Task: estimate the MN15-L result for NaCrHfTe4 (Cm) (spins ferromagnetic).
Answer: magnetic moment 0.4 μB/atom

Task: estimate the r²SCAN+D3(BJ) result for B-type Sc2O3 (C2/m) (at 6 GPa).
Answer: volume 11 Å³/atom
As measured, Sc2O3 (Ia-3) at ambient pressure has a volume of 11.92 Å³/atom (diffraction).

Q: What does DFT-PBEsol give for Ca2TeF2 (P-3m1) (-1% biaxial strain in the (11-20) plane)?
A: The electron effective mass is 0.54 m_e.

Q: What does r²SCAN+rVV10 give for ScOI (Pmmn)?
A: The formation energy is -3.0 eV/atom.

Q: What does DFT-r2SCAN give for CaPbTeO6 (P312)?
A: The hole mass (harmonic mean over directions) is 4.103 m_e, the shear modulus (Hill average) is 47.30 GPa, the Young's modulus (Hill average) is 122.3 GPa, the elastic constant C11 is 219.7 GPa and the elastic constant C12 is 114.1 GPa.

Q: What does DFT-r2SCAN give for MgCd2Hg2Te5 (Imm2) (+4.5% biaxial strain in the (001) plane, other dimensions held)?
A: The computed band gap is 0.4 eV.

Task: estimate the DFT-PBEsol result for Ba2Al3GaSe8 (Pm).
Answer: volume 28 Å³/atom

Task: estimate the DFT-HSE06 result for YIrAl6 (P4/mmm).
Answer: density of states within about 0.2 eV of the Fermi level 0.279 states/eV per atom